Crystal  Space group  System  Method  Result  experimental value
AsPSiZn (010) surface  No. 9  3.9 Å film  HSE06@PBE  computed band gap 2.02 eV  -
Sb₂SeTe  No. 156  chlorine dopant on a tellurium site (ClTe) (site 2 of 3), 1 in 9  PBE+D3(BJ)  computed gap between filled and empty levels 0.000 eV  -
BaSSe  No. 9  -  HSE06@PBE  computed smallest direct gap 1.958 eV  -
famatinite Cu3SbS4  I-42m  -  r2SCAN meta-GGA  lattice constant a 5.372 Å; lattice constant c 10.73 Å  a = 5.38 Å (X-ray powder photographs)